[HSE06 hybrid DFT] YVO4 (I41/amd): calculated band gap = 4.49 eV; vs observed: optical gap 3.78 eV (at an unstated temperature, by optical absorption, on a single crystal)
[HSEsol] TlMn2S4 (P2/m): V/N = 22.6 Å^3/atom
[anisotropic Eliashberg theory in r2SCAN] WC-type VN (P-6m2): Tc (anisotropic Eliashberg, r2SCAN, any SOC correction included) = 0.0 K
[r2SCAN+U] Tl2TiO3 (Pnma): crystal density = 7.18 g/cc, energy relative to competing phases = -46 meV atom⁻¹
[r2SCAN+U] RaMgCrF7 (P21/c): enthalpy of formation = -3.66 eV atom⁻¹
[r2SCAN+rVV10] stannite-type CuZn2InS4: phononic thermal conductivity κph parallel to the crystallographic a axis at 300 K from the BTE at the r2SCAN level = 14.37 W/mK, b-axis lattice thermal conductivity at 300 K from the Boltzmann transport equation with r2SCAN = 14.37 W/mK, c-axis lattice thermal conductivity at 300 K from the Boltzmann transport equation with r2SCAN = 13.98 W/mK, thermal-conductivity-weighted median phonon mean free path at 300 K from r2SCAN BTE calculations = 214.8 nm, directionally averaged lattice thermal conductivity κl at 300 K for a monoisotopic composition (Peierls–Boltzmann equation, r2SCAN) = 14.48 W/mK, four-phonon contribution to the total scattering rate of heat-carrying phonons at 300 K (dispersion-corrected r2SCAN) = 19.3 %
[r2SCAN+D4] Ti3Te2 (I4/mmm), (001) facet: γ_surf = 0.17 J/m2
[r2SCAN meta-GGA] Pa3Ni4Si4 (Immm): V/N = 16.3 Å^3/atom
[HSE06 hybrid DFT] MgCd7O8 (P-6m2): enthalpy of formation = -1.21 eV atom⁻¹
[r2SCAN meta-GGA] GaAlAsP (R3m): K0 = 82 GPa
[r2SCAN+rVV10] USe2Br2 (P-1), (001) facet: γ_surf = 0.11 J/m2
[r2SCAN meta-GGA] Ti3MnFe2Co2 (R-3m): average Co 2p3/2 screening shift = 0.01 eV
[r2SCAN meta-GGA] CdGeN2 (Pna21): crystal density = 6.74 g/cc, energy relative to competing phases = -7 meV atom⁻¹, cohesive energy per atom = 3.74 eV atom⁻¹
[PBE0] CaSc2O4 (Cmcm): optical permittivity ε_opt = 3.90, lowest zone-center optical phonon frequency = 87 cm⁻¹, highest optical phonon frequency for q → 0 including the nonanalytic term = 722 cm⁻¹
[r2SCAN+rVV10] Ba2Cu2ThS5 (C2/m): shear modulus μ = 32 GPa, Young modulus = 81 GPa
[r2SCAN+U] AgRu2V3O12 (P-1): calculated band gap = 0.49 eV
[r2SCAN meta-GGA] Ba3PtSb2 (Pnma): calculated band gap = 0.28 eV
[r2SCAN+rVV10] Sc3Ir2 (P-3m1): total magnetic moment per atom = 0.00 Bohr magnetons per atom
[G0W0@HSE06 with spin-orbit coupling] Sc2OsPt (Fm-3m): E_inv (G0W0, negative for inverted bands) = -0.82 eV, G₀W₀ margin of the topological class = 0.25 eV
[an optimally tuned hybrid (PBE-based)] CsSrI3 (Cmcm): tuned short-range exact-exchange mixing parameter = 51.7 %, spatial spread of the Wannier orbital on which the hybrid functional is tuned = 2.57 Å²
[Boltzmann equation in PET-MAD, on a structure that the potential relaxed and DFT didn't] Cd4ZnTe5 (I-4), temperature: 300, grain: 20: mean phonon thermal conductivity κph at 300 K and 20 nm grain size from the Boltzmann transport equation with a machine-learned interatomic potential = 1.00 W/mK
[r2SCAN+rVV10] LiCaNi2P2 (P-3m1): enthalpy of formation = -0.87 eV atom⁻¹
[r2SCAN+U] Gd2ZnTiO6 (P21/c): K0 = 182 GPa
[r2SCAN meta-GGA] beta-TeO3: K0 = 112 GPa
[r2SCAN meta-GGA] chalcopyrite ZnSiP2, (110) facet: IP = 5.79 eV
[r2SCAN meta-GGA] V2C (P-3m1), (0001) surface: work function = 4.77 eV
[G0W0@r2SCAN (with r2SCAN's spin-orbit coupling added)] CaSnO3 (Pnma): calculated lowest direct G₀W₀ quasiparticle gap including SOC = 4.89 eV, calculated Eg,dir − Eg (G0W0+SOC) = 0.11 eV
[r2SCAN meta-GGA] Sc2Ni3Be (P63/mmc): V/N = 13.1 Å^3/atom
[HSE06+D3] Ga2SbAs (I-42d): frequency of the highest optical mode at Γ calculated with the HSE06 hybrid functional, neglecting LO–TO splitting = 273 cm⁻¹, fraction of the total IR intensity in the strongest line (HSE06) = 38 %, IR intensity of the strongest mode (HSE06) = 219 km/mol per formula unit, volume-normalised total infrared band strength at the HSE06 level = 5.81 km/mol per Å³, frequency ω of the mode with the highest IR intensity at the HSE06 level = 273 cm⁻¹
[r2SCAN with the gap of HSE06, with independent particles] LiCaMgSiN3 (C2/m): Im(ñ) of the film at 532 nm = 0.00, film n at 532 nm = 2.11
[r2SCAN+rVV10] Cu2MgSnSe4 (I-42m): V/N = 23.7 Å^3/atom
[r2SCAN with independent particles and HSE06's gap, where absorption reaches 1 per μm] Ba3W2O9 (R-3c) (remark: by direct transitions alone, 0.19 eV above the indirect gap): photon energy at which the absorption coefficient reaches 1 μm⁻¹ = 5.32 eV